When trigonal barium disilicide (P-3m1) is calculated with PET-OMAD-S (machine-learned potential), the cell volume per atom is 24.6 Å^3/atom. Experiment gives it a volume of 25.20 Å³/atom (diffraction).

We ran GGA-PBEsol on a neutral Zr-on-Hf antisite in HfZrN2 (P-6m2) (under -1.2% of biaxial strain in the (0001) plane, 36-atom cell) and found that its average outward displacement of the defect's nearest neighbors is 0.021 angstrom and its maximum atomic displacement in the host lattice is 0.021 angstrom.

We ran GGA-PBEsol on a Pb-on-Ga substitution (Pb_Ga) in AlGaPSb (R3m) (1 in 7) and found that its electronic density of states near the Fermi level (within about 0.4 eV) is 0.162 states/eV per atom.

When an In-on-Mo substitution (In_Mo) in MoTaS4 (P-6m2) (1 in 4) is calculated with PBE+D3(BJ), the electronic density of states near the Fermi level (within about 0.4 eV) is 0.588 states/eV per atom.

When a Bi-on-Cd substitution (Bi_Cd) in cadmium thioaluminate (I4_1/amd) (1 in 4) is calculated with r2SCAN+D3(BJ) (remark: doubtful: it includes the strain energy of another functional's geometry), the substitution energy E_sub is 3.42 eV.

We ran SevenNet-0 (machine-learned potential) on PdPtFe2 (Pmmm) and found that its cell volume per atom is 13.8 Å^3/atom.

When a (001)-oriented PtZrSi surface (Pnma) (3.8 Å film) is calculated with LDA, the work function is 3.53 eV.

When neutral interstitial F (F_i) in SnSi4C5 (P3m1) (30-atom cell) is calculated with PBEsol+D3(BJ) (remark: doubtful), the total spin magnetic moment of the cell is 0.116 Bohr magnetons and the largest local magnetic moment (spin contribution) is 0.012 Bohr magnetons.

When a two-dimensional crystal of BiSbTe3 (R-3m) (2 layers) is calculated with r2SCAN+D4, the cleavage energy is 0.25 J m⁻².

When the (001) surface of NiCu (C2/m) (16.8 Å film) is calculated with EAM (force field), the E_surf is 2.70 J m⁻².

When Hg2TeSe (P-4m2) is calculated with Stillinger-Weber (force field), the G_Hill is 16.10 GPa, the polycrystalline Young's modulus (Hill) is 43.30 GPa, the formation energy referenced to the F-43m phases of HgTe and HgSe is 8.210 meV per atom, the ν_H is 0.345, the longitudinal wave velocity of the polycrystalline aggregate is 2.881 km/s and the polycrystalline transverse sound velocity is 1.403 km/s.

When CdAg5Mg4 (P4/mmm) is calculated with GGA-PBE, the electronic density of states near the Fermi level (within about 0.4 eV) is 0.283 states/eV per atom.